DFT results

[HSE06] FrVN₂ (space group Fd3̄m, cubic): calculated widest gap near the Fermi level = 1.272 eV, calculated gap between filled and empty levels = 1.272 eV
[MS1] Si₂N₂O (space group Cmc2₁, orthorhombic): calculated widest gap near the Fermi level = 5.687 eV, calculated gap between filled and empty levels = 5.687 eV
[PBEsol] Na₂LiRhCl₆ (space group R3, rhombohedral), neutral Na vacancy (V(Na)) (site 1 of 2), 30 atoms per supercell: calculated widest gap near the Fermi level = 1.894 eV, calculated gap between filled and empty levels = 0.000 eV
[HSE06] 3R beta-CuCNS, Ru at the Cu position (Ru(Cu)), 1/8 substitution: calculated widest gap near the Fermi level = 1.960 eV, calculated gap between filled and empty levels = 1.960 eV, net spin moment of the cell = 3 μB, largest spin moment on one atom = 1.764 μB; vs experiment: undoped CuCNS (beta, hexagonal (rhombohedral), R3m): band gap 3.6 eV (powder, UV-visible absorption)
[HSE06] ordered Ba₀.₅Ca₀.₅AgAs (space group P3̄m1, trigonal), Au at the Ag position (Au(Ag)), 1/8 substitution: calculated widest gap near the Fermi level = 0.352 eV, calculated gap between filled and empty levels = 0.352 eV
[PBEsol] Hf₃PtSe₈ (space group C2/m, monoclinic), neutral Se vacancy (V(Se)) (site 3 of 4), 36 atoms per supercell: calculated widest gap near the Fermi level = 0.434 eV, calculated gap between filled and empty levels = 0.000 eV
[HSE06] SrNi₂ZnF₈ (space group Cmmm, orthorhombic) (remark: doubtful: two programs disagree under PBEsol): calculated widest gap near the Fermi level = 5.883 eV, calculated gap between filled and empty levels = 5.883 eV
[HSE06] Bi2Se3 (space group R-3c): calculated widest gap near the Fermi level = 1.080 eV, calculated gap between filled and empty levels = 1.080 eV; vs experiment: Bi2Se3 (tetradymite type, R-3m): band gap 0.28 eV
[HISS] Ba₃SrTa₂O₉ (space group P3̄m1, trigonal), Y at the Ta position (Y(Ta)), 1/4 substitution: calculated widest gap near the Fermi level = 2.293 eV, calculated gap between filled and empty levels = 2.091 eV, net spin moment of the cell = 2 μB, largest spin moment on one atom = 0.662 μB
[HSE06] ordered Ge₀.₉Si₀.₁ (space group Cm, monoclinic), Sb at the Ge position (Sb(Ge)) (site 4 of 9), 1/45 substitution: calculated widest gap near the Fermi level = 0.780 eV, calculated gap between filled and empty levels = 0.000 eV
[HSE06] ordered In₀.₆₂₅Ga₀.₃₇₅As (space group Pm, monoclinic): calculated widest gap near the Fermi level = 0.529 eV, calculated gap between filled and empty levels = 0.529 eV
[DD-RSH-CAM] rhombohedral BiAlO₃ (space group R3c, rhombohedral), Sb at the Al position (Sb(Al)), 1/8 substitution: calculated widest gap near the Fermi level = 2.822 eV, calculated gap between filled and empty levels = 2.822 eV